PBE+D3(BJ) predicts that trigonal VSSe (P3m1) (-1% biaxial strain in the (0001) plane) has a mean atomic volume of 17.6 Å³ per atom.
rigid-ion Morse (force field) predicts that cuprite dicopper oxide (+3% biaxial strain in the (001) plane) (remark: without LO-TO splitting) has a maximum zone-center phonon frequency (no LO-TO splitting) of 734 cm^-1. When unstrained Cu2O (cuprite, Pn-3m) is measured, the highest zone-centre phonon is 605 cm⁻¹ (single crystal, infrared reflectance with Kramers-Kronig transformation).